DFT results

PBE gives a neutral Se vacancy in ZnHgSeTe (Pmm2) (under +0.5% of biaxial strain in the (100) plane ({100} on the underlying tetragonal axes), 32-atom cell) a mean radial shift ⟨Δr⟩ of the defect's first neighbours (negative if inward) of -0.040 angstrom and a maximum host-atom displacement Δr_max of 0.843 angstrom. PBE gives the (110) surface of HfGeTe4 (Cmc21, No. 36) (t_film = 11.5 Å) an E_vac − E_CBM of 4.24 eV. In the lab, ScN (Fm-3m) shows a formation enthalpy of -68 kcal/mol, or -1.47 eV/atom (298 K). PBEsol predicts that rock-salt ScN (Fm-3m, No. 225) (remark: doubtful: it includes the strain energy of another functional's geometry) has a ΔH_f of -2.10 eV per atom. PBE+D3(BJ) gives Mg2ZnCl6 (C2/m, No. 12) an a of 15.59 angstrom, a lattice constant b of 3.594 angstrom, a c lattice constant of 7.151 angstrom, a ρ_calc of 2.777 g/cm³, an average nearest-neighbor distance ⟨d_NN⟩ of 2.483 angstrom and a β (conventional cell) of 102.9 degrees. PBEsol+D3 gives a free-standing 2D crystal of SnSTe (P3m1, No. 156) (3L) an electronic density of states near the Fermi level (within about 0.2 eV) of 0.331 states/eV per atom. PBEsol predicts that magnesium at the scandium position in Sc2Ti2O7 (C2/m, No. 12) (25% Mg substitution) has a total magnetization of the cell of 1 Bohr magnetons and a maximum local spin moment of 0.091 Bohr magnetons. LDA gives the (110) surface of SnGe5 (C2/m, No. 12) (H-terminated 7.9 Å slab) an ionization potential of 4.96 eV. PBE gives a neutral vacant carbon site in Si4GeC3 (P-43m, No. 215) (supercell size: 32 atoms) (remark: doubtful) an electronic density of states near the Fermi level (within about 0.4 eV) of 0.041 states/eV per atom. r²SCAN predicts that the (001) surface of AgCu2Sn (Cmcm, No. 63) (t_film = 6.6 Å) (remark: doubtful) has an electronic density of states near the Fermi level (within about 0.2 eV) of 0.392 states/eV per atom. PBE gives gallium at the silicon position (site 3 of 5) in ordered WGe0.25Si1.75 (Amm2, No. 38) (1-in-14 replacement) a substitution energy E_sub of 0.45 eV. r2SCAN+SOC predicts that the (11-20) surface of ThPb (R-3m) (3.5 Å film) has an electronic density of states near the Fermi level (within about 0.2 eV) of 0.612 states/eV per atom. r²SCAN gives the (100) surface of ThRu2Ge2 (I4/mmm) (8.5 Å film) an electronic density of states near the Fermi level (within about 0.2 eV) of 0.632 states/eV per atom. CHGNet 0.3.0 (machine-learned potential) predicts that olivine LiFeAsO4 (Pnma) (remark: not the ground state) has an average volume per atom of 11.7 Å3/atom. As measured, Bi2Te3 (R-3m) has a volume of 33.87 Å³/atom (diffraction). PET-MAD-S 1.6+D3(BJ) (machine-learned potential) predicts that Bi2Te3 (R-3m) has an average volume per atom of 35.0 Å3/atom. PBEsol gives Al4SbAs2P (P-42m) a bulk modulus K of 70 GPa. r2SCAN+D3(BJ) predicts that lanthanum at the barium position in BaSrHfTiO6 (F-43m, No. 216) (1-in-4 replacement) (remark: doubtful) has a total magnetization of the cell of 0.001 Bohr magnetons and a maximum local spin moment of 0.000 Bohr magnetons. PBE predicts that the (110) surface of thortveitite-type Sc2Si2O7 (t_film = 10.2 Å) has a calculated electronic band gap of 4.16 eV. PBE gives Ni3N (P6322, No. 182) a calculated electronic band gap of 0.00 eV. r2SCAN+D3(BJ) gives a neutral vacant carbon site in HgSnCO (R3m, No. 160) (supercell size: 64 atoms) a calculated max. energy gap near E_F of 0.237 eV and a calculated HOMO-LUMO gap of 0.215 eV. PBE gives the (100) surface of KAg3Se2 (C2/m) (7.5 Å film) an E_vac − E_CBM of 3.62 eV. In the lab, SrSe (Fm-3m) shows an electronic permittivity of 4.24 and a refractive index of 2.22 (at 589 nm). LDA gives rock-salt SrSe a mean high-frequency relative permittivity of 5.554, a n_avg (long-wavelength limit, mean over directions) of 2.357 and a birefringence (n_e − n_o) of 0.000. HSE06 predicts that SnGe3SeSTe2 (Pm, No. 6) (remark: doubtful: it includes the strain energy of another functional's geometry) has a ΔH_mix relative to SnGe3Se2Te2 (Pm) and SnGe3S2Te2 (Pm) of -4.201 meV per atom. LAK gives a neutral La-on-Y antisite (site 1 of 3) in La2Y3LuO9 (Cm) (30-atom cell, from the pure elements) (remark: doubtful: it includes the strain energy of another functional's geometry) a formation enthalpy of 0.42 eV. PW91 predicts that AuCuSn2 (Imm2, No. 44) has an electronic density of states near the Fermi level (within about 0.2 eV) of 0.333 states/eV per atom.